Sr2Mg12Au7 (P-6)
functional: r²SCAN
modulus of rigidity: 19.3 GPa
Young's modulus E: 52.3 GPa
Poisson coefficient: 0.35
D_calc: 6.76 g/cm³
bulk modulus: 59.9 GPa
elastic anisotropy index Aᵁ: 0.84

PdTeSe4 (No. 12)
functional: r2SCAN+rVV10
modulus of rigidity: 18.0 GPa
Young's modulus E: 43.2 GPa
Poisson coefficient: 0.20
D_calc: 6.11 g/cm³
bulk modulus: 19.4 GPa
elastic anisotropy index Aᵁ: 5.3

SrFeTeO6 (No. 5)
functional: r2SCAN+U
modulus of rigidity: 44.9 GPa
Young's modulus E: 117 GPa
Poisson coefficient: 0.30
D_calc: 4.93 g/cm³
bulk modulus: 92.1 GPa
elastic anisotropy index Aᵁ: 1.2

BaSrGe (No. 62)
functional: r²SCAN
modulus of rigidity: 16.2 GPa
Young's modulus E: 40.9 GPa
Poisson coefficient: 0.26
D_calc: 4.51 g/cm³
bulk modulus: 28.2 GPa
elastic anisotropy index Aᵁ: 0.19

Rb2VO(P2O7) (P212121)
functional: r2SCAN+U
modulus of rigidity: 18.8 GPa
Young's modulus E: 47.6 GPa
Poisson coefficient: 0.27
D_calc: 3.27 g/cm³
bulk modulus: 32.5 GPa
elastic anisotropy index Aᵁ: 1.5

Ba2HfZrO6 (No. 225)
functional: r²SCAN
modulus of rigidity: 105 GPa
Young's modulus E: 260 GPa
Poisson coefficient: 0.24
D_calc: 7.22 g/cm³
bulk modulus: 167 GPa
elastic anisotropy index Aᵁ: 0.08

Cd3PCl3 (P-3m1)
functional: r2SCAN+rVV10
modulus of rigidity: 13.3 GPa
Young's modulus E: 36.0 GPa
Poisson coefficient: 0.36
D_calc: 4.40 g/cm³
bulk modulus: 41.7 GPa
elastic anisotropy index Aᵁ: 0.04
lab value: Cd3PCl3 (trigonal, P-3): density = 4.4 g/cm³ (powder, measured density)

Y2Pt6B (No. 166)
functional: r²SCAN
modulus of rigidity: 45.0 GPa
Young's modulus E: 125 GPa
Poisson coefficient: 0.39
D_calc: 15.3 g/cm³
bulk modulus: 189 GPa
elastic anisotropy index Aᵁ: 1.8

NdScO3 (Pnma)
functional: r²SCAN
modulus of rigidity: 88.4 GPa
Young's modulus E: 227 GPa
Poisson coefficient: 0.28
D_calc: 6.07 g/cm³
bulk modulus: 174 GPa
elastic anisotropy index Aᵁ: 0.06
lab value: density = 6.122 g/cm³ (perovskite, from unit-cell volume)

BaFe2(PO4)2 (No. 1)
functional: r2SCAN+U
modulus of rigidity: 41.9 GPa
Young's modulus E: 106 GPa
Poisson coefficient: 0.27
D_calc: 4.51 g/cm³
bulk modulus: 65.7 GPa
elastic anisotropy index Aᵁ: 0.93

hafnium titanate (No. 1)
functional: r²SCAN
modulus of rigidity: 76.4 GPa
Young's modulus E: 202 GPa
Poisson coefficient: 0.32
D_calc: 7.18 g/cm³
bulk modulus: 178 GPa
elastic anisotropy index Aᵁ: 0.83
lab value: HfTiO4 (Pbcn): density = 7.21 g/cm³; HfTiO4 (columbite-type (alpha-PbO2), disordered cations, Pbcn): bulk modulus = 147 GPa (ceramic, 300 K, high-pressure x-ray diffraction)

BaAgZn3 (Fmm2)
functional: r²SCAN
modulus of rigidity: 10.4 GPa
Young's modulus E: 29.0 GPa
Poisson coefficient: 0.40
D_calc: 6.50 g/cm³
bulk modulus: 49.1 GPa
elastic anisotropy index Aᵁ: 9.4

YScMg4Zn2 (No. 115)
functional: r²SCAN
modulus of rigidity: 34.9 GPa
Young's modulus E: 86.1 GPa
Poisson coefficient: 0.23
D_calc: 3.64 g/cm³
bulk modulus: 53.8 GPa
elastic anisotropy index Aᵁ: 1.1

ScMnCoB2 (No. 119)
functional: r²SCAN
modulus of rigidity: 102 GPa
Young's modulus E: 258 GPa
Poisson coefficient: 0.27
D_calc: 5.68 g/cm³
bulk modulus: 182 GPa
elastic anisotropy index Aᵁ: 3.1

Pd2ZnAl6 (No. 12)
functional: r²SCAN
modulus of rigidity: 49.6 GPa
Young's modulus E: 131 GPa
Poisson coefficient: 0.32
D_calc: 5.41 g/cm³
bulk modulus: 121 GPa
elastic anisotropy index Aᵁ: 0.66

C20H18I4N4O2 (No. 2)
functional: r2SCAN+rVV10
modulus of rigidity: 8.2 GPa
Young's modulus E: 21.2 GPa
Poisson coefficient: 0.30
D_calc: 2.29 g/cm³
bulk modulus: 10.3 GPa
elastic anisotropy index Aᵁ: 13

Sb10Se3 (No. 166)
functional: r2SCAN+rVV10
modulus of rigidity: 25.0 GPa
Young's modulus E: 61.6 GPa
Poisson coefficient: 0.23
D_calc: 6.31 g/cm³
bulk modulus: 33.8 GPa
elastic anisotropy index Aᵁ: 2.8

A-site-ordered spinel CuInCr4Se8
functional: r²SCAN
modulus of rigidity: 33.5 GPa
Young's modulus E: 87.5 GPa
Poisson coefficient: 0.31
D_calc: 5.62 g/cm³
bulk modulus: 75.5 GPa
elastic anisotropy index Aᵁ: 0.31

Sc6Bi5Te (C2/m)
functional: r2SCAN+rVV10
modulus of rigidity: 39.4 GPa
Young's modulus E: 98.7 GPa
Poisson coefficient: 0.25
D_calc: 7.53 g/cm³
bulk modulus: 66.6 GPa
elastic anisotropy index Aᵁ: 0.96

ScRhCuZn (No. 119)
functional: r²SCAN
modulus of rigidity: 48.1 GPa
Young's modulus E: 129 GPa
Poisson coefficient: 0.34
D_calc: 7.85 g/cm³
bulk modulus: 139 GPa
elastic anisotropy index Aᵁ: 1.7

LuRh3B (Pm-3m)
functional: r²SCAN
modulus of rigidity: 100 GPa
Young's modulus E: 259 GPa
Poisson coefficient: 0.29
D_calc: 11.6 g/cm³
bulk modulus: 204 GPa
elastic anisotropy index Aᵁ: 0.35

MgCo4Ga5 (P4/mmm)
functional: r²SCAN
modulus of rigidity: 52.8 GPa
Young's modulus E: 139 GPa
Poisson coefficient: 0.32
D_calc: 7.83 g/cm³
bulk modulus: 126 GPa
elastic anisotropy index Aᵁ: 0.41

CdP2 (Pna21)
functional: r²SCAN
modulus of rigidity: 30.1 GPa
Young's modulus E: 77.6 GPa
Poisson coefficient: 0.29
D_calc: 4.12 g/cm³
bulk modulus: 61.8 GPa
elastic anisotropy index Aᵁ: 0.21
lab value: density = 4.18 g/cm³ (α, single crystal, X-ray)

SrCaGe (No. 62)
functional: r²SCAN
modulus of rigidity: 24.4 GPa
Young's modulus E: 59.8 GPa
Poisson coefficient: 0.22
D_calc: 3.63 g/cm³
bulk modulus: 35.9 GPa
elastic anisotropy index Aᵁ: 0.19